Simulation summary

DFT-LDA run on monoclinic Ag1 Al3 Cu2 (space group P2/m, #10), (110) facet, film 7.1 angstroms in thickness (remark: doubtful: it includes the strain energy of another functional's geometry) finished: surface energy = 0.87 J/m2
DFT (PBEsol) run on trigonal Cu6 Ga2 In3 O12 Sc1 (space group P3̄1m, #162) finished: density = 6.058 g/cm³, mean distance to the nearest neighbour = 1.900 Å, lattice constant a = 5.506 Å, lattice constant c = 11.51 Å, mean distance from Ga to its 6 nearest neighbours = 2.040 Å, mean distance from Sc to its 6 nearest neighbours = 2.147 Å
r2SCAN meta-GGA run on Co3NiSi8 (space group I4/mmm), neutral C interstitial, 24-atom cell, from the pure elements (remark: doubtful: it includes the strain energy of another functional's geometry) finished: defect formation energy = 3.53 eV
PET-OMAD-S+D3(BJ) (machine-learned potential) run on As2Se3 (space group C2/m), sheet, 1 layer finished: energy of formation = 0.04 eV/atom
DFT (PBE) run on C40 TaGe₂, (0001) facet, film 9.1 angstroms in thickness finished: surface energy = 1.76 J/m2
PBE+D3(BJ) run on Al8Se7S (space group Cm), neutral Se vacancy (site 3 of 7), 32-atom cell finished: mean outward shift of the defect site's first shell of neighbours = -0.265 Å, largest shift of a host atom = 0.282 Å
DFT (PBE) run on hexagonal Cl1 N1 Ti2 (space group P6̄m2, #187) finished: elastic Debye temperature = 666.5 K
DFT-LDA run on orthorhombic ordered Ge₀.₅Si₀.₅O₂ (space group Cmmm, #65), (100) facet, film 6.1 angstroms in thickness finished: computed band gap = 3.16 eV
DFT (PBE) run on monoclinic ordered Mg₀.₆Zn₀.₄O (space group C2/m, #12) finished: lattice constant a = 10.05 Å, lattice constant b = 3.031 Å, lattice constant c = 7.416 Å
DFT (PBEsol) run on hcp Ag (space group P6₃/mmc, #194), (0001) facet, film 4.7 angstroms in thickness finished: work function = 4.71 eV; vs measured: Ag (Fm-3m): work function = 4.7 eV (mean of literature values)
DFT (PBE) run on orthorhombic Al3 As3 Ga2 P2 (space group Imm2, #44), (100) facet, film 4.0 angstroms in thickness finished: electron affinity = 3.68 eV
BLYP run on CaLa5 (space group C2/m) finished: density of states within about 0.2 eV of the Fermi level = 1.713 states/eV per atom
DFT (PBEsol) run on Nb₂AlC MAX phase, (112̄0) facet, film 4.7 angstroms in thickness finished: work function = 3.42 eV
DFT-LDA run on orthorhombic ordered TlCl₀.₅I₀.₅ (space group Amm2, #38), sheet, 1-layer-thick film (remark: doubtful) finished: ionization energy = 5.18 eV
r²SCAN+D3(BJ) run on hexagonal Mo1 S1 Se1 (space group P6̄m2, #187), neutral vacant Mo site (next to 6 Se), 24-atom supercell, elemental reference states finished: defect formation energy = 5.56 eV
WC run on monoclinic Al2 Ga2 Ge1 O8 (space group C2/m, #12), (001) facet, film 7.6 angstroms in thickness finished: ionization energy = 6.75 eV
r2SCAN meta-GGA run on C15 CaPt₂ (space group Fd3̄m, #227), substitutional Cu on the Pt site, on 1 of 16 sublattice sites finished: lattice constant a = 7.641 Å, mean distance from the doped site to its 6 nearest neighbours = 2.634 Å, change in volume per atom = -0.689 %
DFT (PBEsol) run on orthorhombic O5 Ta2 (space group Pmmn, #59), (010) facet, film 13.1 angstroms in thickness finished: ionization energy = 5.51 eV
HSE06 hybrid DFT run on rhombohedral Ge1 Sb2 Se4 (space group R3m, #160), sheet, 1-layer-thick film finished: computed band gap = 0.30 eV
MACE-MPA-0 (machine-learned potential) run on tetragonal Bi1 In1 (space group P4/nmm, #129), (001) facet, film 15.0 angstroms in thickness finished: surface energy = 0.13 J/m2
PET-OMat-S (machine-learned potential) run on rhombohedral As1 Ga1 In1 Sb1 (space group R3m, #160), (112̄0) facet, film 6.6 angstroms in thickness finished: surface energy = 0.34 J/m2
HSEsol run on MnCr2O4 (space group Fd-3m) finished: computed widest gap near the Fermi level = 3.617 eV, computed gap between filled and empty levels = 3.617 eV, largest spin moment on one atom = 4.474 μB; vs measured: band gap = 2.5 eV (single crystal, 10 K, optical conductivity onset from reflectivity)
DFT (PBE) run on monoclinic Li1 Ni1 O2 (space group C2/m, #12), (100) facet, film 7.2 angstroms in thickness finished: density of states within about 0.2 eV of the Fermi level = 0.360 states/eV per atom, spin polarisation near the Fermi level = -85.82 %, largest spin moment on one atom = 0.688 μB
HSE06@PBE run on monoclinic La1 Nb1 O8 Ta1 Y1 (space group C2, #5) finished: computed band gap = 5.66 eV
DFT (PBEsol) run on L10 MnGa, (110) facet, film 3.8 angstroms in thickness finished: density of states within about 0.2 eV of the Fermi level = 1.169 states/eV per atom, spin polarisation near the Fermi level = -64.60 %, largest spin moment on one atom = 3.181 μB
DFT (PBE) run on trigonal Cu1 In1 S1 Se1 (space group P3m1, #156) finished: density of states within about 0.2 eV of the Fermi level = 0.200 states/eV per atom, mean Fermi velocity = 2.618 10⁵ m/s
PET-MAD-S 1.6 (machine-learned potential) run on rhombohedral ordered ZnSe₀.₂Te₀.₈ (space group R3m, #160) finished: elastic constant C44 = 22.07 GPa, Poisson's ratio (Hill average) = 0.283, longitudinal speed of sound in a polycrystal = 3.840 km/s, transverse speed of sound in a polycrystal = 2.113 km/s, elastic Debye temperature = 232.8 K
DFT (PBE) run on monoclinic ordered Hf₀.₅Ti₀.₅Si (space group P2₁/m, #11), neutral Hf interstitial, simulation box of 32 atoms finished: density of states within about 0.4 eV of the Fermi level = 0.389 states/eV per atom
r2SCAN meta-GGA run on monoclinic Co3 Hf6 Ni1 Si6 (space group Cm, #8) finished: energy of formation = -0.84 eV/atom
DFT (PBEsol) run on trigonal ordered In₀.₅Ga₀.₅N (space group P3m1, #156), (112̄0) facet, film 8.4 angstroms in thickness finished: surface energy = 1.40 J/m2
r2SCAN meta-GGA run on hexagonal Sc1 Si1 Zn1 (space group P6̄m2, #187), neutral Zn interstitial, simulation box of 36 atoms finished: density of states within about 0.4 eV of the Fermi level = 0.398 states/eV per atom
r²SCAN+rVV10 run on 2H-MoTe₂ (space group P6₃/mmc, #194), neutral vacant Te site, simulation box of 24 atoms finished: mean outward shift of the defect site's first shell of neighbours = -0.077 Å, largest shift of a host atom = 0.091 Å